Simulation summary

According to r2SCAN+rVV10, monoclinic BaAgBiS₃ (P2₁/m) has a one-dimensional rms displacement of Ag atoms at 0 K of 0.050 Å, a one-dimensional rms displacement of Ba atoms at 0 K of 0.041 Å, a one-dimensional rms displacement of Bi atoms at 0 K of 0.037 Å and a one-dimensional rms displacement of S atoms at 0 K of 0.056 Å.
According to r²SCAN, the Sr 3d core level of Sr2SnO4 (P42/ncm) (reference: strontium, in space group 225) has an E$_B$ measured from E$_{VBM}$ of 131.24 eV, a core-level binding energy shift of -2.96 eV, an initial-state CLS of -4.70 eV and a final-state contribution to the CLS of 1.74 eV.
At the r2SCAN+U level, monoclinic WCoSr$_2$O$_6$ (C2/m, monoclinic) (remark: without LO-TO splitting) shows a highest optical phonon frequency at Γ of 843 1/cm. Experiment gives WCoSr2O6 (I4/m) a highest zone-centre phonon of 850 cm⁻¹ (powder, 295 K, unpolarised Raman scattering).
At the r2SCAN + spin-orbit coupling level, conduction-band electrons in orthorhombic Sm$_4$O$_4$Se$_3$ (Amm2, orthorhombic) shows a thermopower at 900 K for a doping level of 1e+18 cm⁻³ of -645 uV/K, a thermopower at 900 K for a doping level of 1e+19 cm⁻³ of -447 uV/K, a thermopower at 900 K for a doping level of 1e+20 cm⁻³ of -255 uV/K and a thermopower at 900 K for a doping level of 1e+21 cm⁻³ of -88 uV/K.
At the r²SCAN level, trigonal ZnS (P3m1, trigonal) shows a largest thickness-shear coupling k² of 0.4 %, a largest thin-film piezoelectric coefficient e$_{31}$,f of 0.15 C/m2 and a highest figure of merit for piezoelectric energy harvesting of 0.28 GPa.
At the r²SCAN level, Ba2CaSi4B2O14 (I-42m) (at 600 K) shows a lattice thermal conductivity of 1.5 W/m-K, a lattice thermal conductivity κ$_l$ in the absence of isotopic disorder of 1.5 W/m-K, a lattice thermal conductivity at a grain size of 100 nm of 1.4 W/m-K, a lattice thermal diffusivity of 0.56 mm²/s, a heat capacity at constant volume (C$_v$) of 2.63 MJ/(m³ K) and a heat-capacity-weighted anharmonic linewidth-to-frequency ratio in percent of 5.7.
According to r²SCAN, La6TeO12 (R-3) (remark: without LO-TO splitting) has a highest optical phonon frequency at Γ of 657 1/cm.
At the r2SCAN+U level, orthorhombic PbCrO$_4$B (Pnma, orthorhombic) (for T = 300 K) shows a median phonon group velocity (heat-carrying modes, κ$_{max}$ direction) of 2.1 km s⁻¹ and a median heat-carrier lifetime in the most thermally conductive direction of 41 ps.
According to r2SCAN + spin-orbit coupling, conduction-band electrons in tetragonal Ag₂BeGeO₄ (I-4) (remark: The undoped crystal's own electrons and holes change the coefficient by 10 μV/K or more up to 10¹⁸ per cm³ at 900 K, and the second set's often at heavier doping and lower temperature too. Those values hang on the gap, and on giving electrons and holes the same relaxation time. r2SCAN usually makes a gap too narrow. HSE06 gives these bands a gap of 2.16 eV) has a (S²σ/τ)_max at T = 300 K of 2.4 ×10¹⁰ W/(m K² s), a (S²σ/τ)_max at T = 600 K of 6.5 ×10¹⁰ W/(m K² s) and a (S²σ/τ)_max at T = 900 K of 12 ×10¹⁰ W/(m K² s).
According to HSE, conduction-band electrons in beta-ErLiO$_2$ has a thermopower at 300 K for a doping level of 1e+18 cm⁻³ of -393 uV/K, a thermopower at 300 K for a doping level of 1e+19 cm⁻³ of -204 uV/K and a thermopower at 300 K for a doping level of 1e+20 cm⁻³ of -64 uV/K.
According to r²SCAN, monoclinic Zn$_2$VO$_7$P (Cm, monoclinic) has a mean on-site interatomic force constant (IFC) for Zn of 131 N/m, a mean on-site interatomic force constant (IFC) for V of 734 N/m, a mean on-site interatomic force constant (IFC) for P of 953 N/m and a mean on-site interatomic force constant (IFC) for O of 301 N/m.
At the r²SCAN level, monoclinic CuAsO$_2$ (C2, monoclinic) (remark: without LO-TO splitting) shows a highest optical phonon frequency at Γ of 772 1/cm.
According to HSE06 + spin-orbit coupling, hexagonal Nb$_3$PbS$_6$ (P6$_3$/mcm, hexagonal) has a Seebeck coefficient S of the undoped material at 300 K of 12 uV/K, a Seebeck coefficient S of the undoped material at 600 K of 23 uV/K and a Seebeck coefficient S of the undoped material at 900 K of 34 uV/K.
According to HSE06 + spin-orbit coupling, holes in LiTaO3 (P213) has a thermopower at 900 K for a doping level of 1e+18 cm⁻³ of 887 uV/K, a thermopower at 900 K for a doping level of 1e+19 cm⁻³ of 689 uV/K, a thermopower at 900 K for a doping level of 1e+20 cm⁻³ of 490 uV/K and a thermopower at 900 K for a doping level of 1e+21 cm⁻³ of 292 uV/K.
At the HSE06 + spin-orbit coupling level, electrons in Ge5Si11 (P1) shows a (S²σ/τ)_max at T = 300 K of 15 ×10¹⁰ W/(m K² s), a (S²σ/τ)_max at T = 600 K of 35 ×10¹⁰ W/(m K² s) and a (S²σ/τ)_max at T = 900 K of 58 ×10¹⁰ W/(m K² s).
At the r²SCAN level, monoclinic V$_2$O$_5$ (Cc, monoclinic) shows a calculated lowest direct bandgap of 2.10 eV. Experiment gives V2O5 (Pmmn) a smallest direct gap of 2.3 eV (powder, diffuse reflectance).
According to r²SCAN, Ca3Al3TaSi2O14 (P321) (remark: without LO-TO splitting) has a highest optical phonon frequency at Γ of 1000 1/cm.
According to HSE06 + spin-orbit coupling, conduction-band electrons in rhombohedral La$_2$O$_3$ (R$\bar{3}$c, rhombohedral) has a max. power factor/τ (Seebeck magnitude ≥ 100 μV/K, T = 300 K) of 3.1 ×10¹⁰ W/(m K² s) and a max. power factor/τ (Seebeck magnitude ≥ 100 μV/K, T = 600 K) of 8.9 ×10¹⁰ W/(m K² s).
At the r²SCAN level, tetragonal Be$_2$GeSiP$_4$ (I$\bar{4}$, tetragonal) shows a mean on-site interatomic force constant (IFC) for Be of 148 N/m, a mean on-site interatomic force constant (IFC) for Ge of 237 N/m, a mean on-site interatomic force constant (IFC) for Si of 259 N/m and a mean on-site interatomic force constant (IFC) for P of 220 N/m.
According to r2SCAN+U, NiGaO3 (P-1) (at 300 K) has a force from third-order IFCs as % of that from second-order IFCs at classical thermal displacements of 14, a four-phonon scattering as a percentage of all scattering of heat-carrying phonons of 4 and a percentage of lattice thermal conductivity from wave-like tunnelling of 3.
According to r2SCAN + spin-orbit coupling, free holes in monoclinic MgZnS$_2$O$_8$ (P2$_1$/c, monoclinic) has a thermopower at 600 K for a doping level of 1e+18 cm⁻³ of 832 uV/K, a thermopower at 600 K for a doping level of 1e+19 cm⁻³ of 634 uV/K, a thermopower at 600 K for a doping level of 1e+20 cm⁻³ of 435 uV/K and a thermopower at 600 K for a doping level of 1e+21 cm⁻³ of 236 uV/K.
According to r²SCAN, trigonal Ti$_2$RhSr$_3$O$_9$ (P$\bar{3}$m1, trigonal) has a total magnetic moment per atom of 0.1 μB/atom.
According to r2SCAN+rVV10, trigonal SbS (P$\bar{3}$m1, trigonal) (remark: has imaginary modes; may be too low, without LO-TO splitting) has a high-frequency edge of the phonon DOS of 277 1/cm.
At the r2SCAN+U and HSE06 level, monoclinic MoIn$_3$O$_7$ (P2$_1$, monoclinic) (remark: signs depend on the cell's orientation) shows a piezoelectric modulus e$_{34}$ of -0.34 C/m2 and a piezoelectric modulus e$_{36}$ of -0.19 C/m2.